Simulation summary

Ta-Mn compound TaMn₂ (space group P6₃/mmc, No. 194), ε_biax = -3% in the (101̄0) plane by PBEsol => lattice constant c 7.560 Å, density 13.05 g/cm³, mean distance to the nearest neighbour 2.418 Å, shortest distance from Ta to its first shell of neighbours 2.685 Å, longest distance from Ta to its first shell of neighbours 2.962 Å, strain normal to the (10-10) plane 3.416 %; vs lab value: unstrained TaMn2 (MgZn2 type (C14), P63/mmc): a = 4.858, c = 7.956 Å
scandium indium oxide (ScInO₃) (space group R3c, No. 161), ε_biax = +1.5% in the (101̄0) plane by PBEsol => lattice constant c 14.65 Å, density 5.567 g/cm³, mean distance to the nearest neighbour 2.081 Å, shortest distance from O to its first shell of neighbours 2.062 Å, longest distance from O to its first shell of neighbours 2.294 Å, strain normal to the (10-10) plane -1.355 %
Cd₂Hg₂S₃Se (space group P3m1, No. 156), ε_biax = -1% in the (101̄0) plane by PBE => lattice constant c 13.77 Å, density 6.128 g/cm³, mean distance to the nearest neighbour 2.584 Å, shortest distance from Hg to its first shell of neighbours 2.592 Å, longest distance from Hg to its first shell of neighbours 2.701 Å, strain normal to the (10-10) plane 1.094 %
AlC₂Ta₃ MAX phase, ε_biax = +1.2% in the (101̄0) plane by PBE => lattice constant c 19.49 Å, density 12.09 g/cm³, mean distance to the nearest neighbour 2.314 Å, shortest distance from Al to its first shell of neighbours 2.897 Å, longest distance from Al to its first shell of neighbours 3.138 Å, strain normal to the (10-10) plane -0.669 %; vs lab value: unstrained AlC2Ta3 (P63/mmc): a = 3.09, c = 19.135 Å (293 K, diffraction), density 12.2 g/cm³ (theoretical density from lattice parameters)